Calculated properties

When CrTi2HfN4 [R3m, No. 160] (2 GPa) is calculated with DFT-PBEsol, the net magnetization is 0.3 μB per atom. When Mg2ScTaO6 [R3] is calculated with HSEsol, the theoretical band gap is 5.9 eV. When magnesium metagermanate [R3, No. 146] (-3.6% biaxial strain in (0001), no Poisson relaxation) is calculated with DFT-HSE06, the average nearest-neighbour interatomic distance is 1.861 angstrom, the smallest first-neighbour distance of oxygen is 1.820 angstrom and the maximum first-shell bond length around oxygen is 2.092 angstrom. When MnFeCo20Pt2 [Amm2] is calculated with BEEF-vdW (remark: doubtful: it includes the strain energy of another functional's geometry), the formation energy is 0.1 eV/atom. We ran r2SCAN+rVV10 on Ni2Cu2In5Bi [P3m1] and found that its formation energy is 0.0 eV/atom. When CdSr4O5 [C2/m, No. 12] is calculated with DFT-PBEsol, the atomic volume is 16 Å³/atom. When Fe5MnSi2 [P-4m2, No. 115] is calculated with SevenNet-l3i5 (machine-learned potential), the atomic volume is 11 Å³/atom. When monoclinic ZrO2 [P21/c] (+4.5% shear strain between [100] and [010]) is calculated with DFT-HSE06, the theoretical minimum vertical band gap is 5.348 eV, the energy difference ΔE with respect to the unstrained lattice is 9.739 meV/atom and the σ_shear is 5.869 GPa. In the lab, unstrained ZrO2 (monoclinic, P21/c) shows a smallest direct gap of 5.3 eV (electron energy loss spectroscopy). When Al2InGaSe2S2 [Cm, No. 8] (Cm chemical order, 67% hetero-pairs) is calculated with HSE06+D3, the theoretical band gap is 2.3 eV. When Mg4CdSe2Te3 [R3m, No. 160] is calculated with SG4 (remark: doubtful: it includes the strain energy of another functional's geometry), the formation energy is -0.8 eV/atom. We ran PET-MAD-S 1.6 (machine-learned potential) on CsCaClBr2 [Cmcm, No. 63] (remark: without LO-TO splitting) and found that its highest optical phonon frequency at Γ is 230 cm-1. When NaBa2O6Cl [Fm-3m, No. 225] is calculated with PBE0@PBE, the theoretical minimum vertical band gap is 3.660 eV. When YCu3Al2 [Cmmm, No. 65] is calculated with PET-OMat-S (machine-learned potential), the softest optical mode frequency at q = 0 (negative if unstable) is 87.50 cm-1. When CoPd7Si2 [I4/mmm, No. 139] is calculated with MACE-MPA-0 (machine-learned potential), the Voigt–Reuss–Hill shear modulus is 57.38 GPa, the polycrystalline Young's modulus (Hill) is 152.6 GPa, the elastic constant C11 is 213.0 GPa, the elastic constant C12 is 121.8 GPa, the elastic constant C13 is 114.0 GPa and the elastic constant C33 is 219.9 GPa. We ran PET-OMat-S (machine-learned potential) on Ir3Pt [I4/mmm, No. 139] and found that its atomic volume is 15 Å³/atom. When Cu2InBi [Pmm2, No. 25] is calculated with DFT-PBEsol, the formation energy is 0.2 eV/atom. When LiRhSe2 [P-3m1, No. 164] (4 GPa) is calculated with WC, the atomic volume is 17 Å³/atom. When NdScSb [I4/mmm] is calculated with DFT-r2SCAN, the atomic volume is 28 Å³/atom. When B2 MgLa [Pm-3m] is calculated with BLYP, the density of states within about 0.2 eV of the Fermi energy is 1.046 states/eV per atom, the mean Fermi speed is 3.495 10⁵ m/s, the Voigt–Reuss–Hill shear modulus is 17.97 GPa, the polycrystalline Young's modulus (Hill) is 44.95 GPa, the elastic constant C12 is 24.16 GPa and the elastic constant C44 is 28.92 GPa. When L12 Ag3In is calculated with DFT-r2SCAN, the theoretical band gap is 0.0 eV. When Ca2Pd3AgIn4 [P-4m2, No. 115] is calculated with DFT-r2SCAN, the calculated density is 7.108 g cm⁻³, the average nearest-neighbour interatomic distance is 2.807 angstrom, the lattice parameter a is 4.336 angstrom, the c is 12.01 angstrom and the average distance from the In site to the atoms in its nearest-neighbour shell is 2.733 angstrom. We ran DFT-r2SCAN on LuBiH2O2S2 [Pm] (on the lattice of YLuH2O2S2) (remark: doubtful) and found that its directionally averaged hole effective mass (harmonic mean) is 0.280 mₑ. When indium vanadate [I41/a, No. 88] (+1.5% shear deformation between [100] and [001]) is calculated with DFT-HSE06, the electron band mass is 1.01 mₑ. When TaCoNiTi [F-43m] is calculated with PET-OMat-S (machine-learned potential), the bulk modulus K is 176 GPa.